Simulation summary

We ran MACE-MPA-0 (machine-learned potential) on monoclinic SnSi11 (space group No. 8) and found that its mean atomic volume is 23 Å³ per atom. We ran HSE06@PBE on trigonal MoSeTe (space group No. 164) (biaxially strained by +3% in the (0001) plane, cell otherwise fixed) and found that its theoretical band gap Eg is 0.8 eV. We ran PBEsol on Mg7ZnSe6Te2 (space group Amm2) and found that its effective mass of electrons is 0.18 mₑ. When BVO4 (space group I-4) (at 4 GPa) is calculated with r2SCAN, the mean atomic volume is 12 Å³ per atom. We ran PBE on trigonal ordered Si0.5Sn0.5 (space group No. 156) (biaxially strained by +3% in the (0001) plane, cell otherwise fixed) and found that its density of states within about 0.2 eV of the Fermi energy is 0.138 states/eV per atom, its elastic strain energy is 16.59 meV per atom and its average in-plane stress (tensile positive) is 3.047 GPa. We ran PBEsol on tetragonal CoBe12 (space group No. 139) and found that its density of states within about 0.4 eV of the Fermi energy is 0.164 states/eV per atom. We ran HSE06@PBE on spinel WNa2O4 (at 10 GPa) and found that its theoretical band gap Eg is 7.0 eV. We ran PBEsol on monoclinic ordered Hf0.5Zr0.5O2 (space group No. 14) and found that its formation energy from the elements is -3.5 eV per atom. When Mg2ZnO3 (space group P-3m1) (+1% biaxial strain in the (0001) plane) is calculated with LDA, the reciprocal of the direction-averaged inverse hole effective mass is 1.086 mₑ, the elastic strain energy is 2.188 meV per atom and the average in-plane stress (tensile positive) is 3.846 GPa. When monoclinic ordered Ge0.5Si2.5N4 (space group No. 6) (-2% [100] uniaxial strain) is calculated with PET-OMat-S (machine-learned potential), the elastic strain energy is 3.863 meV per atom and the uniaxial stress (tension positive) is -5.546 GPa. When monoclinic Zr3GeO8 (space group No. 12) is calculated with vdW-DF2 (remark: without LO-TO splitting), the ω_max(Γ) is 727 cm⁻¹. We ran PBE on monoclinic CsH2SbO4 (space group No. 4) ((001) in-plane biaxial strain of -1.5%) (remark: doubtful) and found that its reciprocal of the direction-averaged inverse hole effective mass is 7.724 mₑ. When cassiterite (SnO2) ((110) in-plane biaxial strain of -2.4%) is calculated with PET-MAD-S 1.6 (machine-learned potential), the lowest zone-centre optic mode frequency (negative when imaginary) is 31.37 cm⁻¹. When W2GeSi3 (space group Cmmm) (at 7.5 GPa) is calculated with PET-OMAD-S (machine-learned potential), the mean atomic volume is 13 Å³ per atom. When a 2D slab of HfSSe is calculated with HSE06@PBE, the theoretical band gap Eg is 1.5 eV. We ran vdW-DF-cx on monoclinic Mo2WHfN4 (space group No. 10) ((100) in-plane biaxial strain of +1.5%) and found that its density of states within about 0.2 eV of the Fermi energy is 0.450 states/eV per atom. In the lab, unstrained La (Fm-3m) shows a volume of 37.03 Å³/atom (diffraction). We ran LDA on hcp La (-2.4% [11-20] uniaxial strain) and found that its mean atomic volume is 35 Å³ per atom. We ran r2SCAN on tetragonal AgHf2 (space group No. 139) (with the lattice vectors of Hf2Cu) and found that its density of states within about 0.2 eV of the Fermi energy is 0.348 states/eV per atom and its mean magnitude of the group velocity on the Fermi surface is 4.995 10⁵ m/s. When trigonal AlCo2 (space group No. 164) is calculated with EAM (force field), the incompressibility is 163 GPa. When Na2PtCl6 (space group Fm-3m) is calculated with GW (G0W0 from PBE), the theoretical lowest direct bandgap is 3.756 eV. We ran rev-vdW-DF2 on monoclinic PbGeO2 (space group No. 8) (with the lattice vectors of SnGeO2) and found that its average nearest-neighbor distance is 2.013 Å and its ⟨d⟩ from the Pb site to its 4 NNs is 2.377 Å. We ran PBE on rhombohedral Au4BaP2 (space group No. 166) and found that its mean atomic volume is 21 Å³ per atom. We ran PBE on LaLi2In (space group Fm-3m) and found that its mean atomic volume is 23 Å³ per atom. When orthorhombic GaGdBa (space group No. 62) is calculated with PBE+U, the largest on-site spin moment is 7.020 μB. We ran r2SCAN on orthorhombic Ta2Cr2SrO9 (space group No. 41) and found that its net magnetic moment μ is 0.4 μ_B/atom. When β-GaS (biaxially strained by +2% in the (0001) plane, cell otherwise fixed) is calculated with PBE+D3(BJ) (remark: doubtful), the elastic strain energy is 6.622 meV per atom. We ran HSE06@PBE on Ga7AlP8 (space group P3m1) and found that its theoretical lowest direct bandgap is 2.232 eV. When cubic InCu (space group No. 221) is calculated with PBEsol, the formation energy from the elements is 0.1 eV per atom. When cubic SnTl2Cl6 (space group No. 225) ((001) in-plane biaxial strain of -3.6%) is calculated with r2SCAN, the theoretical density is 5.070 g/cm^3, the average nearest-neighbor distance is 2.654 Å, the shortest Cl–neighbor distance in the first coordination shell is 2.423 Å, the maximum distance from Cl to its first-shell neighbors is 2.467 Å and the (001) out-of-plane strain is 3.663 %. When trigonal AlCrTaC (space group No. 164) (at 20 GPa) is calculated with r2SCAN, the volume strain εV is -7.867 %. We ran r2SCAN on rhombohedral ordered In0.2Al0.8Sb (space group No. 160) (at 3 GPa) and found that its mean atomic volume is 29 Å³ per atom. We ran PBEsol on rhombohedral TaScC2 (space group No. 166) and found that its density of states within about 0.2 eV of the Fermi energy is 0.147 states/eV per atom, its shear modulus (VRH average) is 183.1 GPa, its modulus of elasticity (Hill average) is 440.8 GPa, its elastic stiffness c11 is 499.3 GPa, its elastic stiffness c12 is 121.8 GPa and its elastic stiffness c13 is 133.1 GPa.